Simulation summary

r2SCAN+rVV10 predicts that Y2Cr2S5 in R-3m has a ΔE_f of -1.63 eV per atom.
r2SCAN+U gives Ni2Te3O8 in #15 a ΔE_f of -1.23 eV per atom.
r2SCAN+D4 gives TeSe2 in #5 a ΔE_f of -0.01 eV per atom.
HSE06 predicts that InZn2LiTe4 in #121 has a ΔE_f of -0.69 eV per atom.
r²SCAN predicts that RuSrO5 in #14 has a ΔE_f of -1.52 eV per atom.
r2SCAN+rVV10 gives Ir2BiO7 in #74 a ΔE_f of -0.90 eV per atom.
r²SCAN gives Mo2AlN5 in #2 a ΔE_f of -0.69 eV per atom.
In the lab, V5Si3 (I4/mcm) shows a formation enthalpy of -472 kJ/mol (powder, calorimetry). r²SCAN gives D8m pentavanadium trisilicide a ΔE_f of -0.62 eV per atom.
r²SCAN gives Al2NbTiHf2 in #115 a ΔE_f of -0.26 eV per atom.
r2SCAN+U gives MnLaBaF7 in #19 a ΔE_f of -3.89 eV per atom.
PBE0 gives BaMn3FeF11 in P63 a ΔE_f of -3.08 eV per atom.
r2SCAN+rVV10 predicts that Mo2Te3 in #2 has a ΔE_f of -0.25 eV per atom.
r²SCAN predicts that TiAlScSrO6 in #4 has a ΔE_f of -3.43 eV per atom.
r²SCAN gives CsRuO6Cl in #2 a ΔE_f of -0.87 eV per atom.
r²SCAN gives GaNb6Ca in #51 a ΔE_f of -0.10 eV per atom.
r²SCAN predicts that weberite-type cadmium pyroantimonate has a ΔE_f of -1.53 eV per atom.
r²SCAN gives In2BeGeSb4 in #82 a ΔE_f of -0.10 eV per atom.
HSE06+D3 gives Cu3Sn2O5 in Cmc21 a ΔE_f of -1.07 eV per atom.
r2SCANh gives TaTiGaO6 in #113 a ΔE_f of -2.89 eV per atom.
r²SCAN gives Ca3YAlSb4 in P1 (no spin) a ΔE_f of -1.07 eV per atom.
r2SCAN+rVV10 predicts that MoGe3P5 in #194 has a ΔE_f of -0.16 eV per atom.
In the lab, Co0.75Se (alloy, γ) shows a formation enthalpy of -71.4 kJ/mol, or -0.423 eV/atom (873 K result recalculated to 298 K with estimated heat capacity, isopiestic vapour pressure). r²SCAN predicts that tricobalt tetraselenide in #15 has a ΔE_f of -0.30 eV per atom.
r²SCAN gives NiNbSi in #189 a ΔE_f of -0.67 eV per atom.
r²SCAN predicts that GaZn3N3 in #187 has a ΔE_f of -0.17 eV per atom.
r²SCAN gives Ca2La2O5 in P21/c a ΔE_f of -3.42 eV per atom.
r2SCAN+rVV10 predicts that BiIn2Au in #164 has a ΔE_f of -0.18 eV per atom.
r2SCAN+rVV10 predicts that Sn2In2O5 in #13 has a ΔE_f of -1.64 eV per atom.
r2SCAN+U+rVV10 predicts that iron(II) tantalate in #2 has a ΔE_f of -2.70 eV per atom.
r2SCAN+rVV10 gives Si3As2Se3 in #5 a ΔE_f of -0.30 eV per atom.
r²SCAN predicts that Sc3Ge in #82 has a ΔE_f of -0.56 eV per atom.
r²SCAN predicts that TaLi2O3 in #40 has a ΔE_f of -2.66 eV per atom.
HSE06 gives Fe3CoCs3O8 in #1 a ΔE_f of -1.49 eV per atom.